First-principles data

crystal & space group & system & lab value & method & remark & result \\
\hline
antiperovskite Sc$_3$InN & - & - & - & PBEsol & - & electrical resistivity of a square nanowire 8 nm wide at 300 K 44.4 μΩ·cm \\
Ti2Ag & I4/mmm & - & formation enthalpy -6.901 kJ/mol (powder, direct synthesis calorimetry) & r2SCAN & - & ΔE$_f$ -0.04 eV per atom \\
tetragonal TiV$_3$ & #129 & - & - & PBEsol & - & compression modulus 165 GPa \\
ilmenite nickel titanate & - & - & - & Boltzmann equation in r2SCAN+U & without scattering by spins & ratio of κ$_{ph}$ along the most conductive direction to that along the least conductive (300 K, Boltzmann equation, r²SCAN+U) 1.05; r2SCAN+U BTE phonon thermal conductivity κ$_{ph}$ in the direction of poorest heat conduction at 300 K 12.01 W/(m K); r2SCAN+U direction-averaged lattice thermal conductivity κ$_L$ at 300 K 12.2 W/(m K) \\
monoclinic Rb$_2$InGe$_4$As$_7$ & #8 & - & - & r2SCAN & - & r2SCAN BTE mean free path Λ$_{50}$ at 50% thermal conductivity accumulation at 300 K 12.4 nm; four-phonon (4ph) share of scattering among the phonons responsible for heat transport at 300 K from the Peierls–Boltzmann equation in r2SCAN 14.9 % \\
orthorhombic K$_2$Pd$_3$Se$_4$ & #70 & - & - & perturbation theory (r2SCAN) & - & high-frequency dielectric constant ε$_∞$ used in the AMSET calculation 7.8 \\
Sr2Zn3(PO4)2(TeO3)2 & P21/c & (103) surface & - & r2SCAN & - & surface energy σ 0.83 J m⁻² \\
(001) orthorhombic V$_3$N$_2$ surface & #31 & - & - & PBEsol & - & surface energy σ 2.84 J m⁻² \\
MgTeO3 & Pbca & - & - & r2SCAN & - & compression modulus 57 GPa \\
orthorhombic vanadium monoxide & #59 & - & - & r2SCAN+U & without LO-TO splitting & ω$_{max}$(Γ) 472 cm-1 \\
hexagonal TiCuSn & #186 & - & - & r2SCAN+rVV10 & - & atomic volume 16.6 Å³/atom \\
tetragonal Ba$_2$SrB$_{18}$ & #123 & - & - & Boltzmann equation in r2SCAN & - & average phonon broadening relative to mode frequency at 300 K from the BTE with the r2SCAN functional 0.40 % \\